DFT results

Ca2Ag2ZnNi7 (Pm) by r2SCAN+rVV10 → average volume per atom 13.9 Å³/atom
LaCoPtSi2 (P4/nmm), on the lattice of LaIrPtSi2 by r²SCAN → calculated band gap 0.00 eV
MgCd5S4Te2 (P3m1) by r²SCAN → average volume per atom 28.1 Å³/atom
CdCoRhO4 (Pnma) by r²SCAN → magnetization M 0.00 μB per atom
Co3Ni5Ge4 (P3m1) by r²SCAN (remark: doubtful: the cells may be in different spin or electronic states, so their differences needn't come from the stated change) → average volume per atom 11.4 Å³/atom
UAsSe (P4/nmm) by GGA-PBEsol → average volume per atom 20.9 Å³/atom [experiment: volume = 22.11 Å³/atom (diffraction)]
La2YSbP (Pmc2_1) by r²SCAN → average volume per atom 28.8 Å³/atom
double perovskite La2FeCoO6 (R-3), -1.5% [0001] uniaxial strain by r²SCAN → avg. transverse strain ε_T 0.412 %
W3Ag2Ni (P4/mmm), constrained to the W3Ir2Ni lattice by HSE → B_0 302 GPa
Li2CuPS4 (Pc) by LC-ωPBE → calculated band gap 8.42 eV
Y5Se4S (I4/mmm) by r²SCAN → formation energy per atom -2.08 eV/atom
Pb4GeS5 (I4), -2.4% biaxial strain parallel to (001) by HSE → absorption edge at α = 10 μm⁻¹ 1.783 eV, optical reflectivity at a wavelength of 589 nm 42.50 %, n at 589 nm 4.577, imaginary part of the refractive index at 589 nm 0.860, n at 193 nm 1.079, imaginary part of the refractive index at 193 nm 1.967
Y6NbS12 (R-3) by MACE-MPA-0 (machine-learned potential) → average volume per atom 23.5 Å³/atom
Gd4PtHg2Ga (Pmmm), -1.5% [010] uniaxial strain by r²SCAN (remark: without LO-TO splitting) → highest phonon wavenumber at q = 0 (without LO–TO splitting) 147 cm-1
Ag2CdZn3Ga2S8 (P1), -3% [010] uniaxial strain by r²SCAN → electron band mass 0.19 m₀
MgCdHg2Se4 (P4mm) by r²SCAN → density ρ 7.691 g/cm^3, nearest-neighbor distance averaged over all atoms 2.788 Å, cell parameter a 3.966 Å, unit-cell edge length c 11.72 Å, average Se-site bond length (6 nearest neighbors) 2.847 Å